Cu2ZnSiS4 (Pc) (-2% uniaxial strain along [100]) was studied in r²SCAN, where its atomic volume equals 17.8 Å³/atom. Measurements on unstrained Cu2ZnSiS4 (Pmn21) find a volume of 18.26 Å³/atom (296 K, diffraction).

Within PET-OMAD-S (machine-learned potential), K₂MgNa₂P₄Zn₃ (Fmm2, #42) is found to have an atomic volume of 21.1 Å³/atom.